First-principles data

With r2SCAN meta-GGA, we obtain for Y$_{7}$BeIr$_{16}$O$_{48}$ (P31m) (remark: the magnetic order is undecided) a largest atomic moment of 0.68 μB, a magnetisation of 0.09 T and a lead of parallel spins over the best other order of -7 meV per magnetic atom.

With r2SCAN meta-GGA, we obtain for D019 Fe$_{3}$Ge a largest atomic moment of 2.67 μB, a magnetisation of 1.81 T, a size of the spin polarisation at Fermi level of 25 % and a lead of parallel spins over the best other order of 66 meV per magnetic atom. In the lab, it shows an ordered moment of 2 μB (hexagonal kagome, Mn3Sn type, for Fe) and a net moment of 1.5 μB/atom (by magnetisation measurements).

With r2SCAN meta-GGA, we obtain for Ni$_{2}$Pt (I4/mmm) (remark: the magnetic order is undecided) a largest atomic moment of 0.88 μB, a magnetisation of 0.57 T, a size of the spin polarisation at Fermi level of 67 % and a lead of parallel spins over the best other order of 3 meV per magnetic atom.

With r2SCAN meta-GGA, we obtain for Fe$_{3}$Pd$_{8}$ (C2/m) a largest atomic moment of 3.52 μB, a magnetisation of 0.90 T, a size of the spin polarisation at Fermi level of 50 % and a lead of parallel spins over the best other order of 40 meV per magnetic atom.